First-principles data

With DFT (PBEsol), we obtain for rhombohedral KRbCl<sub>2</sub>F<sub>12</sub> (R-3, rhombohedral) (+2% (11-20) biaxial strain, out-of-plane dimension fixed) an energy relative to the unstrained cell of -0.105 meV/atom and a mean in-plane stress, positive in tension of 0.705 GPa.

With DFT (PBEsol), we obtain for alpha-cristobalite SiO2 (P41212) a calculated smallest direct gap of 5.551 eV. Experimentally, SiO2 (P42/mnm) has an optical gap of 8.75 eV (single crystal, 290 K, optical absorption threshold).

With HSE12s, we obtain for IrAuCd2In2 (P4/mmm) a calculated band gap of 0.00 eV.

With r2SCAN meta-GGA, we obtain for rhombohedral titanium gallium carbide (Ti<sub>2</sub>GaC) (R3m, rhombohedral) (+1% uniaxial deformation along [1-100]) a volume of 13.7 Å³/atom.

Calculations on trigonal Au<sub>2</sub>GeSe<sub>3</sub> (P31m, trigonal) with DFT (PBEsol) yield a density of states within about 0.4 eV of the Fermi level of 0.520 states/eV per atom and an energy relative to the Cc structure of 122.5 meV/atom.

With HSE06 hybrid DFT, we obtain for Pb2CdSnTe4 (R3m) (at 1 GPa) a calculated band gap of 0.49 eV.

Calculations on α-cristobalite GeO2 (P41212) (-1.6% uniaxial strain along [110]) with r2SCAN meta-GGA yield a hole mass (harmonic mean over directions) of 2.645 m_e, an energy relative to the unstrained cell of 0.387 meV/atom and a uniaxial stress, positive in tension of -0.521 GPa.

With HSE06 hybrid DFT, we obtain for monoclinic copper cadmium aluminum telluride (CuCdAlTe<sub>3</sub>) (Cm, monoclinic) a calculated band gap of 1.47 eV.

Calculations on trigonal Be<sub>2</sub>Hg<sub>2</sub>SeTe<sub>3</sub> (P3m1, trigonal) (+2.4% (10-10) biaxial strain) with DFT (PBEsol) yield a volume of 27.4 Å³/atom.

Calculations on LaAuGa2Al4 (P4/mmm) with r2SCAN meta-GGA yield a formation energy of -0.53 eV/atom.

Calculations on ThCr2Si2-type Rh<sub>2</sub>BaAs<sub>2</sub> (+2% uniaxial deformation along [001]) with DFT-LDA yield a density of states within about 0.2 eV of the Fermi level of 0.680 states/eV per atom.

Calculations on CdSrGeSe4 (Ama2) with PET-OMat-S (machine-learned potential) yield a volume of 29.2 Å³/atom.

With DFT-LDA, we obtain for cubic tungstic oxide (WO<sub>3</sub>) (Pm-3m, cubic) a calculated band gap of 0.56 eV. Measurements on WO3 (phase not stated) find a band gap of 2.8 eV (orthorhombic).

With DFT-LDA, we obtain for WTiSSe3 (C2/m) (at 2 GPa) a density of states within about 0.4 eV of the Fermi level of 0.601 states/eV per atom.

With r2SCAN meta-GGA, we obtain for tetragonal barium digermanide (BaGe<sub>2</sub>) (I4/mmm, tetragonal) a longitudinal speed of sound in a polycrystal of 3.549 km/s, a transverse speed of sound in a polycrystal of 1.810 km/s and an elastic Debye temperature of 204.1 K.

Calculations on monoclinic zirconium sulfide (Zr<sub>2</sub>S<sub>3</sub>) (C2/m, monoclinic) with optPBE-vdW yield a density of states within about 0.2 eV of the Fermi level of 0.493 states/eV per atom.

Calculations on orthorhombic Ni<sub>5</sub>In<sub>2</sub> intermetallic (Cccm, orthorhombic) with PET-OMat-S (machine-learned potential) yield a bulk modulus of 142 GPa.

Calculations on ScGaO3 (R-3c) with HSE06 hybrid DFT yield a calculated band gap of 5.58 eV.

Calculations on cubic thallium mercury bromide (TlHgBr<sub>3</sub>) (Pm-3m, cubic) with TPSS (remark: doubtful: it includes the strain energy of another functional's geometry) yield a formation energy of -0.59 eV/atom.

Calculations on rhombohedral TlBa<sub>2</sub>SbO<sub>6</sub> (R-3, rhombohedral) with DFT (PBEsol) yield a hole mass (harmonic mean over directions) of 1.761 m_e.

Calculations on tetragonal GdAg<sub>2</sub>In intermetallic (P4/mmm, tetragonal) (P4/mmm ordering, 33% unlike pairs) with DFT (PBEsol) yield a density of 9.355 g/cm³ and a mean distance to the nearest neighbour of 3.019 Å.

Calculations on tetragonal Al<sub>5</sub>PtNi<sub>2</sub> intermetallic (I4/mmm, tetragonal) with RPA@r²SCAN yield a formation energy of -0.55 eV/atom.

Calculations on orthorhombic RuCo<sub>3</sub>Ni intermetallic (Imm2, orthorhombic) with r2SCAN meta-GGA yield a magnetic moment of 0.00 μB/atom.

Calculations on rhombohedral magnesium lanthanum lead oxide (MgLa<sub>2</sub>PbO<sub>6</sub>) (R-3, rhombohedral) with DFT (PBEsol) yield an onset of strong absorption (10 per μm) of 3.157 eV, a reflectance at 589 nm of 17.71 %, a refractive index at 589 nm of 2.453, an extinction coefficient at 589 nm of 0.000, a refractive index at 193 nm of 2.592 and an extinction coefficient at 193 nm of 1.184.